Computed values

crystal & space group & case & experiment & theory & remark & result \\
\hline
312 MAX phase Ti3C2Sn & - & - & - & DFT-PBE & - & DOS within ~0.4 eV of EF 0.333 states/eV per atom \\
M'-YTaO4 & P2/c & -1% biaxial strain in the (010) plane & YTaO4 (P2/c): optical gap 5.1 eV (at an unstated temperature, from absorption and luminescence, on a powder) & HSE06@PBE & - & theoretical E_gap 5.97 eV \\
rhombohedral GeTe & - & - & bulk modulus 49.9 GPa & DFT-PBEsol & - & bulk modulus B0 45 GPa \\
Ta2Al3 & P4/m, No. 83 & - & - & DFT-r2SCAN & - & DOS within ~0.2 eV of EF 0.403 states/eV per atom \\
RuMoN2 & R-3m, No. 166 & - & - & DFT-PBEsol & - & theoretical E_gap 0.00 eV \\
RhAl3 & Pm-3m, No. 221 & uniaxial [111] strain of +2%, laterally clamped & - & rev-vdW-DF2 & - & DOS within ~0.2 eV of EF 0.325 states/eV per atom; avg. Fermi velocity vF 6.265 10⁵ m/s; strain energy per atom 3.181 meV per atom; uniaxial stress (tension positive) 3.341 GPa \\
FeB-type LaSi & - & - & volume 25.16 Å³/atom (diffraction) & DFT-r2SCAN & - & cell volume per atom 25.8 Å^3/atom \\
MnV2O4 & Fd-3m & - & saturation moment per atom 0.293 μB (spinel) & DFT-r2SCAN & - & net spin moment 0.14 μB/atom \\
Zn2As2O7 & C2/m, No. 12 & ε_[010] = +1%, uniaxial & unstrained Zn2As2O7 (C2/c): volume 12.13 Å³/atom (240 K, diffraction) & DFT-r2SCAN & - & cell volume per atom 12.0 Å^3/atom \\
Rb2MnTe2 & Ibam, No. 72 & - & - & DFT-r2SCAN & - & maximum local spin moment 4.377 μB \\
SnSi7C5Ge3 & Pm, No. 6 & ε_biax = +1.5% in the (010) plane, all other strains zero & - & GFN1-xTB (tight binding) & - & DOS within ~0.4 eV of EF 0.232 states/eV per atom \\
MnFePt3Ni3 & P-4m2, No. 115 & - & - & DFT-PBEsol & - & heat of formation -0.19 eV atom⁻¹ \\
Zn2GaAl3O8 & R-3m, No. 166 & - & - & DFT-PBEsol & doubtful & hole effective mass (harmonic mean over directions) 0.819 mₑ \\
Mg3Zn2CdS3Se3 & P31m, No. 157 & ε_[0001] = +2.4%, uniaxial & - & r2SCAN+D4 & - & CBM effective mass 0.18 mₑ \\
LaTe2 & Pa-3 & - & - & rVV10 & doubtful: it includes the strain energy of another functional's geometry & heat of formation -1.05 eV atom⁻¹ \\
InGaAl2N4 & P3m1 & -0.5% uniaxial strain along [1-100] & - & PET-OMAD-S (machine-learned potential) & - & cell volume per atom 11.9 Å^3/atom \\